Simulation summary

rock-salt LiCl (110) surface, d_slab = 7.2 Å
functional: optB88-vdW
ionisation energy: 6.78 eV

orthorhombic MgSiN2 (space group Pna21), (010) surface, 16.2 Å film
functional: HSE06@PBE
remark: doubtful: the k-points may have missed a band edge, or a crossing of bands
ionisation energy: 6.43 eV

BaHCl (100) surface (space group P4/nmm), d_slab = 10.9 Å
functional: revTPSS
ionisation energy: 4.74 eV

ScSbSe2Te (space group R3m), sheet, 2 layers
functional: r²SCAN
remark: doubtful
ionisation energy: 5.89 eV

CuGaS2 (11-20) surface (space group P3m1), d_slab = 7.6 Å
functional: PBE
ionisation energy: 5.14 eV

TaVO5 (010) surface (space group P21/m), d_slab = 7.5 Å
functional: r2SCAN+rVV10
ionisation energy: 6.94 eV

CuInTe2 (space group I-42d), (110) surface, 4.5 Å film
functional: PBEsol+D3
ionisation energy: 4.71 eV

In2AlPSb2 (space group Cm), (010) surface, 8.8 Å film
functional: PBEsol
ionisation energy: 4.98 eV

monoclinic AlGaO3 (100) surface, d_slab = 10.4 Å
functional: PBE
ionisation energy: 6.88 eV

W2MoS3Se3 (space group Cm), isolated sheet, 1L
functional: LDA
remark: doubtful
ionisation energy: 5.33 eV

zinc-blende ZnS (110) surface, d_slab = 9.6 Å
functional: RPBE
ionisation energy: 6.03 eV
experiment: ionisation energy 7.5 eV ((110) face, photoemission)

CsNaF2 (11-20) surface (space group R-3m), d_slab = 9.5 Å
functional: PBEsol
ionisation energy: 4.97 eV

rhombohedral Bi2Se3 (space group R-3m), sheet, 1 layer
functional: rSCAN
ionisation energy: 6.22 eV

rutile GeO2 (100) surface (space group P42/mnm), d_slab = 6.6 Å
functional: HSE06@PBE
ionisation energy: 9.81 eV

InSbSTe2 (space group R3m), isolated sheet, 1L
functional: r2SCAN+rVV10
remark: doubtful
ionisation energy: 5.64 eV

In2AlAs3 (100) surface (space group Imm2), d_slab = 8.4 Å
functional: PBE+D3(BJ)
ionisation energy: 5.04 eV

NaYbS2 (11-20) surface (space group R-3m), d_slab = 7.8 Å
functional: PBE
remark: 4f levels left out
ionisation energy: 5.13 eV

zinc-blende MgO (110) surface, d_slab = 16.3 Å
functional: r²SCAN
ionisation energy: 5.76 eV
experiment: MgO (Fm-3m): ionisation energy 6.7 eV (MIES)

InGa2AlAs4 (11-20) surface (space group R3m), d_slab = 4.1 Å
functional: AM05
ionisation energy: 5.20 eV

rutile SnO2 (001) surface (space group P42/mnm), d_slab = 9.7 Å
functional: revPBE+D3(BJ)
ionisation energy: 6.57 eV
experiment: SnO2 (P42/mnm): ionisation energy 7.9 eV (valence band maximum relative to vacuum)

tetragonal SrTiO3 (100) surface (space group I4/mcm), d_slab = 5.6 Å
functional: PBE
ionisation energy: 5.45 eV
experiment: SrTiO3 (cubic perovskite, Pm-3m): ionisation energy 7.5 eV ((001) face, photoelectron spectroscopy)

HgZnSSe (11-20) surface (space group P3m1), d_slab = 4.0 Å
functional: r2SCAN+D4
ionisation energy: 6.05 eV

wolframite-type MgWO4 (001) surface, d_slab = 9.9 Å
functional: PBEsol
ionisation energy: 7.19 eV

GeSiO4 (001) surface (space group P21), d_slab = 21.4 Å
functional: PBE
ionisation energy: 8.07 eV